1. rhombohedral Al₂SrB₂O₇ (R32): r2SCAN length of lattice vector a 4.910 Å, cell parameter along the c axis 24.09 Å, volumetric mass density 2.726 g/cm³, average nearest-neighbor distance 1.548 Å; vs measured: a = 4.904, c = 23.935 Å (diffraction)
2. monoclinic PtPd₃Ge₂Si₂ (Pm): MACE-MPA-0 (machine-learned potential) K0 131 GPa
3. CoAl5 (P2/m), +2% biaxial strain in the (001) plane, other dimensions held: PBE N(E) within ~0.2 eV of EF 0.404 states/eV per atom, strain energy 7.496 meV atom⁻¹, avg. in-plane stress (+ = tension) 3.991 GPa
4. hexagonal ZrSeTe (P6₃mc): PBE+D3(BJ) E_form -0.99 eV/atom
5. tetragonal BTiN₂Cl (I4̄m2): PBEsol static dielectric constant κ 38.6
6. orthorhombic AlIn₆BN₂P₆ (Imm2), under uniaxial strain of +0.75% in the [010] direction: PBE longest center-to-vertex distance in the N coordination polyhedron 2.256 Å, mean transverse normal strain -0.209 %
7. orthorhombic AlB₇N₈ (Imm2): LDA theoretical minimum direct energy gap 2.421 eV
8. tetragonal Al₄La (I4/mmm), constrained to the SrAl₄ lattice: LDA (VWN) theoretical bandgap 0.00 eV
9. CsRbPdIBr5 (Imm2): rev-vdW-DF2 (remark: without LO-TO splitting) highest phonon wavenumber at q = 0 (without LO–TO splitting) 243 cm-1
10. W3MoS2Se6 (Pm): optB88-vdW theoretical minimum direct energy gap 1.205 eV
11. tetragonal Ag₈EuP₄ (I4/m): PBE+U length of lattice vector a 10.86 Å, cell parameter along the c axis 4.353 Å
12. rhombohedral ZrAl₂BaO₆ (R32), under an applied pressure of 4 GPa: PBEsol relative change in volume ΔV/V0 -2.170 %
13. tetragonal ordered AlP₀.₈As₀.₂ (I4̄m2): PET-OMAD-S (machine-learned potential) E_form -0.54 eV/atom
14. monoclinic Al₃Ga₂Sc₃N₈ (Cm): WC (remark: doubtful: it includes the strain energy of another functional's geometry) E_form -1.26 eV/atom
15. zinc-blende gallium(III) arsenide (F4̄3m), under uniaxial strain of -3% in the [111] direction: bond-order (force field) volume 22.4 Å³ per atom; vs measured: unstrained GaAs (F-43m): volume 22.59 Å³/atom (diffraction)
16. tetragonal CoMo (P4/mmm): LDA (remark: doubtful: it includes the strain energy of another functional's geometry) E_form 0.16 eV/atom
17. rhombohedral Ge₂Sb₄Se₃Te₅ (R3m): r2SCAN+rVV10 theoretical bandgap 0.00 eV
18. In3GaP4 (Amm2), +3.38% shear strain between [100] and [010]: HSE06@PBE theoretical minimum direct energy gap 1.269 eV; vs measured: In0.75Ga0.25P (P63mc): band gap 1.6 eV (nanostructure, 10 K, photoluminescence assigned to band-to-band emission)
19. trigonal Ni₃PtRu₃Ge₄ (P3m1): MACE-MPA-0 (machine-learned potential) elastic stiffness coefficient c44 38.10 GPa, νH 0.396, longitudinal sound velocity vl (polycrystalline) 4.971 km/s, transverse sound velocity vt of the polycrystalline aggregate 2.061 km/s, θD from the mean sound velocity 286.6 K
20. monoclinic Ta₂YLuO₈ (C2), constrained to the LaYTa₂O₈ lattice: PBE0+D3(BJ) theoretical bandgap 6.42 eV
21. trigonal CSi₂ (P3m1): PET-OMat-S (machine-learned potential) volume 12.5 Å³ per atom
22. Ge3Si (P3m1): PBE volume 22.9 Å³ per atom
23. GaGeSbTe4 (I-4m2): revPBE N(E) within ~0.2 eV of EF 0.454 states/eV per atom
24. Ti2SiGeO8 (Imm2), -3% biaxial strain in the (001) plane, other dimensions held: r2SCAN strain energy 32.30 meV atom⁻¹, avg. in-plane stress (+ = tension) -18.95 GPa